First-principles data

We ran DFT (r2SCAN) on NiRu₅W₂ (space group Amm2) (+2% biaxial strain in the (001) plane) (remark: doubtful) and found that its strain-induced change in total energy is 19.72 meV atom⁻¹.

We ran DFT (PBEsol) on Ru2Ag2Co (space group R3m) and found that its DOS near EF (about ±0.2 eV) is 0.953 states/eV per atom, its spin polarization ratio near the Fermi energy is -9.68 % and its largest local magnetic moment (spin contribution) is 1.496 μ_B.

We ran CHGNet 0.3.0 (machine-learned potential) on Ru₅ZrSi₄ (space group P4/mmm) (+2.25% shear strain between [001] and [100]) and found that its strain-induced change in total energy is 0.416 meV atom⁻¹ and its σ_shear is 0.463 GPa.

When Ga₇Pt₂Sc (space group I4/mmm) (-1.2% biaxial strain in the (110) plane) is calculated with DFT (PBEsol), the mean atomic volume is 16.9 Å³ per atom.

We ran hybrid DFT (HSE06) on Li₃AsS₃Te (space group R3m) and found that its theoretical E_gap is 2.41 eV.

When Al₆PtRh₅ (space group Cmmm) is calculated with HSE12, the DOS near EF (about ±0.4 eV) is 0.197 states/eV per atom.

We ran PET-MAD-S 1.6 (machine-learned potential) on ordered PbCd₀.₅Zn₀.₅Se₂ (space group Pm) and found that its mean atomic volume is 31.6 Å³ per atom.

When NiMnCoFe (space group P2/m) is calculated with DFT (r2SCAN) (remark: not the ground state), the magnetic moment per atom is 2.07 μB per atom. In experiments on NiMnCoFe (fcc, Fm-3m), the saturation moment per atom is 0.19 μB (as-cast, not at 0 K).

When TiAlAgTe₄ (space group I-4) is calculated with BEEF-vdW, the mean atomic volume is 34.3 Å³ per atom.

We ran DFT (PBEsol) on YCo2NiGa4 (space group R-3m) (-0.5% uniaxial strain along [0001]) and found that its mean atomic volume is 14.6 Å³ per atom.

We ran DFT (PBEsol) on ZnFeTa₄ (space group P4/mmm) and found that its ρ_calc is 14.81 g/cc, its mean NN distance is 2.691 Å, its lattice parameter a is 2.835 Å, its unit-cell edge length c is 11.79 Å and its avg. 1NN shell distance (Ta site) is 2.878 Å.

We ran hybrid DFT (HSE06) on Sc2GaF9 (space group P-3m1) (-2.4% uniaxial strain along [0001]) and found that its mean atomic volume is 15.4 Å³ per atom.

We ran DFT (PBEsol) on PtV₃Nb₂ (space group Cmmm) and found that its DOS near EF (about ±0.2 eV) is 0.875 states/eV per atom.

We ran DFT (PBEsol) on SnAl₃IrY₃Ge (space group P-6) (+1.5% uniaxial strain along [11-20]) and found that its DOS near EF (about ±0.2 eV) is 0.262 states/eV per atom, its strain-induced change in total energy is 1.806 meV atom⁻¹ and its stress along the uniaxial loading direction (positive for tension) is 1.898 GPa.

When C₇H₆N₂ (space group P2₁) is calculated with HSE06+D3 (remark: doubtful), the directionally averaged hole effective mass (harmonic mean) is 6.426 m₀.

We ran DFT (r2SCAN) on Sc7AlN8 (space group Imm2) (at 8 GPa) and found that its ρ_calc is 3.764 g/cc, its mean NN distance is 2.070 Å and its Sc-site bond length averaged over the 4 nearest neighbours is 2.123 Å.

When Cu2TeI6 (space group R-3) is calculated with rVV10, the elastic constant C13 is 11.64 GPa, the elastic constant C33 is 23.96 GPa, the elastic constant C44 is 5.53 GPa and the isotropic Poisson ratio (VRH) is 0.320.

We ran PBEsol+SOC on SnMnAgTlI₆ (space group R3) and found that its largest local magnetic moment (spin contribution) is 4.327 μ_B and its largest absolute orbital contribution to an atom's magnetic moment is 0.028 μ_B.

We ran N12 on Sn₄Ni₃ (space group C2/m) and found that its mean atomic volume is 17.3 Å³ per atom. In the lab, Sn4Ni3 (C2/m) shows a volume of 17.86 Å³/atom (diffraction).

When CrAgKO₄ (space group I-4) is calculated with DFT (r2SCAN) (remark: doubtful: it relaxed to a cell whose proportions differ from the given one's by over 8%), the mean atomic volume is 20.0 Å³ per atom.

When ilmenite TiNiO₃ is calculated with GAM (remark: not the ground state; doubtful: it includes the strain energy of another functional's geometry), the ΔHf is -1.70 eV atom⁻¹. Measurements on it find a formation enthalpy of -1202.4 kJ/mol, or -2.4924 eV/atom (298 K).

When Cu₄AgSc (space group F-43m) is calculated with hybrid DFT (HSE06), the theoretical E_gap is 0.00 eV.

When CGa₄Cl₆O (space group R3m) (at 1 GPa) is calculated with HSE06+D3, the mean atomic volume is 24.8 Å³ per atom.

We ran SG4 on TaNbW2 (space group Pmmm) (-1.5% biaxial strain in the (001) plane) and found that its DOS near EF (about ±0.2 eV) is 0.650 states/eV per atom, its mean Fermi velocity ⟨vF⟩ is 7.206 10⁵ m/s, its strain-induced change in total energy is 9.026 meV atom⁻¹ and its mean biaxial stress (tension positive) is -5.881 GPa.